Computed values

tetragonal Al1 N4 Sc3 (space group P4/mmm, no. 123), -1.2% uniaxial strain along [110]
functional: PET-OMAD-S+D3(BJ) (machine-learned potential)
min. optical phonon freq. at Γ (imag. as negative): 132.5 cm⁻¹

monoclinic Al1 Ga1 N1 P1 (space group Pm, no. 6), +0.75% shear strain between [001] and [100]
functional: PET-OMat-S (machine-learned potential)
strain energy per atom: 0.160 meV per atom
shear component of the stress tensor: 0.394 GPa

Al5As3Sb2 (space group R3m)
functional: DFT-PBE
reciprocal of the direction-averaged inverse hole effective mass: 0.204 m0

hexagonal Mo1 S4 W1 (space group P-6m2, no. 187), -0.8% biaxial strain in the (0001) plane
functional: rev-vdW-DF2
reciprocal of the direction-averaged inverse hole effective mass: 0.776 m0
strain energy per atom: 2.228 meV per atom
direction-averaged in-plane stress σ_ip (positive for tension): -2.335 GPa

monoclinic Co1 Ni1 Pb1 S4 (space group Cm, no. 8)
functional: DFT-PBEsol
ΔE_f: -0.27 eV/atom

orthorhombic Nb1 Si4 Ta2 Zr1 (space group Pmmm, no. 47)
functional: DFT-PBEsol
DOS within ~0.2 eV of E_F: 0.456 states/eV per atom

Al1 N1
functional: PET-OMAD-S+D3(BJ) (machine-learned potential)
average volume per atom: 10.3 Å³/atom
experimental value: volume = 10.43 Å³/atom (diffraction)

orthorhombic Ge1 O8 Si3 (space group Immm, no. 71), +1.5% biaxial strain in the (001) plane, other dimensions held
functional: DFT-PBEsol
calculated minimum direct band gap: 3.428 eV

hexagonal Ge2 Ni3 (space group P-6m2, no. 187)
functional: DFT-PBEsol
ΔE_f: -0.33 eV/atom

tetragonal Ta1 W2 (space group I4/mmm, no. 139)
functional: DFT-PBEsol
ΔE_f: -0.11 eV/atom

Hf2ZrTiO8 (space group C2/m)
functional: PET-OMAD-S+D3(BJ) (machine-learned potential)
average volume per atom: 11.8 Å³/atom

MnFe2Pd4Ni5 (space group Pmm2), -1% biaxial strain in the (001) plane
functional: DFT (LDA)
DOS within ~0.4 eV of E_F: 0.998 states/eV per atom
spin polarization near E_F: -34.03 %
highest spin moment of any atom: 3.331 μB

orthorhombic O6 Pb2 Sn1 Zr1 (space group Amm2, no. 38), -2% biaxial strain in the (100) plane
functional: DFT (LDA)
reciprocal of the direction-averaged inverse hole effective mass: 1.582 m0

orthorhombic Bi1 O4 Re1 (space group Cmcm, no. 63)
functional: DFT-PBE
DOS within ~0.4 eV of E_F: 0.233 states/eV per atom

tetragonal Ca1 Mn1 Si1 (space group P4/nmm, no. 129), -0.75% uniaxial strain along [001]
functional: DFT (LDA)
total magnetic moment per atom: 0.61 Bohr magnetons per atom

trigonal F1 Na2 P1 (space group P3, no. 143), -0.75% uniaxial strain along [0001]
functional: DFT-PBEsol
unit-cell edge length a: 6.566 Å
c-axis length: 5.978 Å
density ρ: 2.142 g/cm^3
average nearest-neighbor distance: 2.184 Å
minimum distance from P to its nearest neighbors: 1.899 Å
longest center-to-vertex distance in the P coordination polyhedron: 2.077 Å

monoclinic Al1 Cl3 (space group C2/m, no. 12)
functional: PET-MAD-S 1.6+D3(BJ) (machine-learned potential)
average volume per atom: 22.1 Å³/atom
experimental value: volume = 22.09 Å³/atom (diffraction)

SnGeSiN4 (space group Pm)
functional: rSCAN
remark: doubtful
reciprocal of the direction-averaged inverse hole effective mass: 1.854 m0

trigonal Cr1 N6 Ta3 Zr2 (space group P3m1, no. 156)
functional: DFT-PBEsol
calculated bandgap energy: 0.00 eV

LiTiWO5 (space group Amm2), +1.5% uniaxial strain along [001]
functional: DFT-PBEsol
longest center-to-vertex distance in the O coordination polyhedron: 2.119 Å
mean transverse strain ε_trans: -0.398 %

orthorhombic Mo1 O12 W3 (space group Pmm2, no. 25), +1.6% biaxial strain in the (001) plane
functional: PET-MAD-S 1.6 (machine-learned potential)
strain energy per atom: 8.283 meV per atom
direction-averaged in-plane stress σ_ip (positive for tension): 5.959 GPa

hexagonal O2 Sn1 (space group P6_222, no. 180)
functional: revPBE
conduction-band effective mass: 0.56 m0
experimental value: O2 Sn1 (P42/mnm): electron mass = 0.3 m_e (density-of-states)

Ni2GeSi (space group P21/m), -2% uniaxial strain along [010]
functional: SevenNet-0 (machine-learned potential)
average volume per atom: 12.9 Å³/atom

Mo1 S3 Se1 W1, sheet
functional: DFT-r2SCAN
calculated bandgap energy: 1.76 eV

MgBe2As2 (space group P-3m1)
functional: MACE-MPA-0 (machine-learned potential)
ΔE_f: -0.32 eV/atom

orthorhombic ZnGeN2 (space group Pna21)
functional: DFT-PBE
average volume per atom: 11.8 Å³/atom
experimental value: volume = 11.40 Å³/atom (diffraction)

monoclinic Pd1 S2 Te2 V1 (space group P2/m, no. 10)
functional: PET-OMat-S (machine-learned potential)
min. optical phonon freq. at Γ (imag. as negative): 47.72 cm⁻¹

PtZnSn2 (space group P-3m1)
functional: DFT-PBE
ΔE_f: -0.31 eV/atom

trigonal C1 W1 Zr1 (space group P3m1, no. 156)
functional: DFT-PBE
ΔE_f: -0.39 eV/atom

trigonal Se (space group P3_221, no. 154), +2% biaxial strain in the (0001) plane, other dimensions held
functional: PBE+D3(BJ)
remark: without LO-TO splitting
highest phonon wavenumber at q = 0 (without LO–TO splitting): 204 cm⁻¹
experimental value: unstrained Se (trigonal, P3121): highest zone-centre phonon = 233 cm⁻¹ (vibrational spectroscopy)

triclinic F18 Fe2 Sr2 Zn5 (space group P-1, no. 2)
functional: PBE+U
unit-cell edge length a: 6.917 Å
cell length b: 7.428 Å
c-axis length: 7.686 Å

beta-SnF2 (space group P2_12_12_1, no. 19), +1% uniaxial strain along [100]
functional: rev-vdW-DF2
average volume per atom: 17.4 Å³/atom
experimental value: unstrained SnF2 (P212121): volume = 18.11 Å³/atom (diffraction)